Calculated properties

According to r2SCAN+D4, BiSb<sub>2</sub>Se<sub>2</sub> [C2/m] has an average volume per atom of 29.7 Å3/atom.
According to r2SCAN+rVV10, cesium metaphosphate [P2<sub>1</sub>/c] has a heat of formation of -2.50 eV/atom. When CsPO3 (P21/c) is measured, the formation enthalpy is -1241 kJ/mol (298.15 K, National Bureau of Standards evaluation).
At the r2SCAN level, TcMn6Ir6 [P4/m] shows an average volume per atom of 13.7 Å3/atom.
According to r2SCAN+rVV10, CoFe2S6 [P-1] has a heat of formation of -0.53 eV/atom.
At the r2SCAN level, GdAg<sub>4</sub>Ge<sub>2</sub> [Cmmm] shows an average volume per atom of 19.1 Å3/atom.
According to PBE, Li2SO4 [Cmcm] has a heat of formation of -1.84 eV/atom. As measured, Li2SO4 (P21/c) has a formation enthalpy of -1436.4 kJ/mol (298.15 K, solution calorimetry).
At the r2SCAN level, Au2MnAl [Fm-3m] shows a mass per unit volume of 12.26 g/cm^3, a formation energy with respect to competing phases of 11 meV per atom, a cohesive energy (E<sub>coh</sub>) of 3.79 eV/atom and a density of states at the Fermi energy of 0.36 per eV per atom.
According to r2SCAN, cesium thallium trichloride [Fm-3m] has a mass per unit volume of 4.23 g/cm^3, a formation energy with respect to competing phases of 4 meV per atom and a cohesive energy (E<sub>coh</sub>) of 2.90 eV/atom.
At the r2SCAN+rVV10 level, Cs<sub>3</sub>SbS<sub>3</sub> [P2<sub>1</sub>3] shows a heat of formation of -1.19 eV/atom.
According to r2SCAN, MnInAs [P4/nmm] has a mass per unit volume of 5.71 g/cm^3 and a cohesive energy (E<sub>coh</sub>) of 3.05 eV/atom.
At the diffusion Monte Carlo on cohesion (with LDA's fixed nodes, against r2SCAN+rVV10) level, (H<sub>3</sub>O)F [Pnma] shows a cohesive energy correction ΔE<sub>coh</sub> from diffusion quantum Monte Carlo of -0.03 eV/atom.
According to r2SCAN+U, CrVF<sub>4</sub> [C2/m] has a mass per unit volume of 3.89 g/cm^3 and a formation energy with respect to competing phases of 19 meV per atom.
At the HSE06 level, BaSrTc2O6 [Fm-3m] shows a heat of formation of -2.26 eV/atom.
At the PBE level, UBeSi [P63/mmc] shows an average volume per atom of 16.8 Å3/atom.
According to r2SCAN+U, CaNiO<sub>2</sub> [Fd-3m] has a mass per unit volume of 4.87 g/cm^3 and a formation energy with respect to competing phases of 65 meV per atom.
At the r2SCAN level, rutile vanadium dioxide [P4<sub>2</sub>/mnm] shows a mass per unit volume of 4.72 g/cm^3, a cohesive energy (E<sub>coh</sub>) of 6.08 eV/atom and a density of states at the Fermi energy of 0.43 per eV per atom. Measurements on it find a density of 4.65 g/cm³ (tetragonal, theoretical density). Measurements on VO2 (monoclinic, P21/c) find a cohesive energy of 5.9241 eV per atom (0 K).
According to r2SCANh, lithium aluminum disulfide [I-42d] has a heat of formation of -1.45 eV/atom.
At the r2SCAN level, Eu<sub>2</sub>Cu<sub>6</sub>P<sub>5</sub> [I4/mmm] shows an average volume per atom of 15.3 Å3/atom. Experimentally, it has a volume of 15.72 Å³/atom (293 K, diffraction).
According to HSE06, CsPt<sub>2</sub>In [I-42d] has a calculated direct band gap of 0.44 eV.
According to r2SCAN, lithia [P4/nmm] has a heat of formation of -1.91 eV/atom. In experiments on Li2O (Fm-3m), the formation enthalpy is -596.9 kJ/mol, or -2.062 eV/atom (298 K).
At the the learned potential PET-MAD, at its own relaxed structure and not DFT's level, BeSi3O7 [R3m] shows an average atomic volume calculated with a machine-learning force field (MLFF) of 9.02 Å3/atom and an energy relative to competing phases (MLIP) of 415 meV per atom.
According to r2SCAN+rVV10, the rubidium lithium gold silicide RbLi2AuSi4 [Pmmn, no. 59] has a heat of formation of -0.14 eV/atom.
According to r2SCAN, chromium gallium carbide MAX phase [P6<sub>3</sub>/mmc] (NSP calculation) has an average volume per atom of 10.9 Å3/atom.
According to PBE, L21 Pd<sub>2</sub>ZrIn has a total magnetic moment per atom of 0.00 μB per atom.
According to r2SCAN, YCo4P3 [P4/mmm] has a calculated band gap of 0.00 eV.
According to r2SCAN with spin-orbit coupling, Cs<sub>3</sub>LiPb<sub>5</sub> [I4mm] has a valence-band-edge spin splitting calculated with r²SCAN of 17 meV, a r²SCAN spin-splitting energy ΔE at the CBM of 10 meV, a Rashba parameter at the conduction band minimum (r2SCAN) of 0.21 eV Å, a single-axis share of the spin texture at the conduction band minimum in r²SCAN of 50 % and an overall single-axis fraction of the CBM spin texture (r2SCAN) of 50 %.
At the HSE06 level, NaTiVO4 [P21/m] shows a calculated direct band gap of 2.44 eV.
According to r2SCAN, HfTi<sub>2</sub>Ni<sub>9</sub> [Cmcm] has an average volume per atom of 11.8 Å3/atom.
At the PBE level, LiMg2NTe [P4/mmm] shows a heat of formation of -0.75 eV/atom.
At the HSE06 level, KAgAu<sub>2</sub>Se<sub>2</sub> [C2/m] shows a calculated band gap of 2.13 eV.
At the r2SCAN+rVV10 level, CsMg<sub>2</sub>AuBi<sub>2</sub> [I4/mmm] shows a heat of formation of -0.39 eV/atom.
At the r2SCAN level, CaZnSb [P-6m2] shows a total magnetic moment per atom of 0.00 μB per atom.